Simulation summary

WSe$_3$ (P4/nmm) / DFT (PBEsol) / mean atomic volume: 33.4 Å3/atom
In$_4$GaBN$_6$ (Cm) / PET-MAD-S 1.6 (machine-learned potential) / mean atomic volume: 12.6 Å3/atom
Ba2FeNbO6 (Pmm2) / PET-OMat-S (machine-learned potential) / mean atomic volume: 14.0 Å3/atom
α-quartz SiO2 (P3221) / PET-OMat-S (machine-learned potential) / mean atomic volume: 13.3 Å3/atom [expt.: volume 12.58 Å³/atom (diffraction)]
Ag$_5$FCl$_4$ (I4/mmm), +2% biaxial strain in the (100) plane / DFT (PBEsol) / mean atomic volume: 20.6 Å3/atom
HfZr$_2$Ta$_3$N$_6$ (Pmm2) / MACE-MPA-0 (machine-learned potential) / mean atomic volume: 11.5 Å3/atom
Hg3Bi2S2Cl8 (C2/m) / PBE+D3(BJ) / mean atomic volume: 26.7 Å3/atom [expt.: volume 26.40 Å³/atom (293 K, diffraction)]
CsBrF (I4/mmm), -1.5% biaxial strain in the (001) plane / PET-OMAD-S (machine-learned potential) / mean atomic volume: 29.1 Å3/atom
Bi$_2$Se (P$\bar{3}$m1), -1.2% biaxial strain in the (10-10) plane / GFN1-xTB (tight binding) / mean atomic volume: 28.2 Å3/atom
zincblende Si$_{0.5}$Ge$_{0.5}$ / DFT (r2SCAN) / mean atomic volume: 21.5 Å3/atom
ordered Hf$_{0.5}$Zr$_{0.5}$Se$_2$ (C2/m), +1% biaxial strain in the (100) plane / r2SCAN+rVV10 / mean atomic volume: 25.8 Å3/atom
ordered Ge$_{0.25}$Si$_{0.75}$ (R3m), +1% biaxial strain in the (0001) plane / Tersoff (force field) / mean atomic volume: 21.0 Å3/atom